First-principles data

At the TASK level, CNORb (R3m, rhombohedral) shows a theoretical minimum direct band gap of 7.500 eV.

At the DFT (PBEsol) level, tetragonal SrC2 (I4/mmm) (+2.4% biaxial strain in the (110) plane) shows a theoretical minimum direct band gap of 2.236 eV.

At the r2SCAN meta-GGA level, Al4GaInN3P3 (Cm, monoclinic) (uniaxial strain ∥ [100]: +1.5%) shows a theoretical minimum direct band gap of 0.625 eV.

At the evGW0@r2SCAN level, CaF2 (Fm-3m, cubic) (uniaxial strain ∥ [111]: -1.5%) shows a theoretical minimum direct band gap of 11.60 eV. Experiment gives unstrained CaF2 (fluorite, Fm-3m) a smallest direct gap of 11.7 eV (single crystal, Γ15-Γ1 interband transition, above exciton peak, reflection spectra).

According to HSE06 hybrid DFT, Al5As2P3 (R3m, rhombohedral) ((0001) biaxial strain, ε = -2.4%) has a theoretical minimum direct band gap of 3.001 eV.

At the HSE06 hybrid DFT level, rhombohedral BaO3Ti ((11-20) biaxial strain, ε = +0.8%) shows a theoretical minimum direct band gap of 4.447 eV. Measurements on unstrained BaO3Ti (P4mm) find a smallest direct gap of 3.05 eV (298 K, optical absorption).

According to LAK, TiSi2C3 (Pmm2) has a theoretical minimum direct band gap of 1.949 eV.

According to r2SCAN meta-GGA, Al3AsInP3 (Pmm2, orthorhombic) ((001) biaxial strain, ε = +0.75%) has a theoretical minimum direct band gap of 1.864 eV.

According to vdW-DF-cx, BBr3 (P6_3/m, hexagonal) has a theoretical minimum direct band gap of 3.661 eV.

According to HSE06 hybrid DFT, AlInP2 (P3m1, trigonal) (external pressure of 1 GPa) has a theoretical minimum direct band gap of 2.517 eV. In experiments on Al0.5In0.5P (alloy, F-43m), the smallest direct gap is 2.69 eV (film, 5 K).

According to GLLB-SC, MgO4Zn3 (Cmmm, orthorhombic) has a theoretical minimum direct band gap of 2.915 eV. In the lab, MgO4Zn3 (alloy, P63mc) shows a band gap of 3.83 eV (film, optical absorption).

According to SOGGA11-X, O3PbSn (C2/m, monoclinic) has a theoretical minimum direct band gap of 5.183 eV. As measured, O3PbSn (Fd-3m) has a band gap of 2.8 eV (powder, UV-vis diffuse reflectance).

According to TASK, Al3GaN4 (P3m1, trigonal) (uniaxial strain ∥ [0001]: +2.4%) has a theoretical minimum direct band gap of 4.476 eV. When Al3GaN4 (alloy, P63mc) is measured, the band gap is 5.2 eV (film, doped, 295 K, photoluminescence).

According to GW (G₀W₀@HSE06), Cd2MgO6W (R3, rhombohedral) (sheared by +1.5% between the [0001] and [11-20] axes) has a theoretical minimum direct band gap of 4.260 eV.

According to LC-ωPBE, ClF3PdRb2 (Amm2, orthorhombic) has a theoretical minimum direct band gap of 9.435 eV.

According to HSE06 hybrid DFT, BeCdGeOS3 (P1, triclinic) (under biaxial strain of +2% in the (010) plane, other dimensions fixed) has a theoretical minimum direct band gap of 2.945 eV.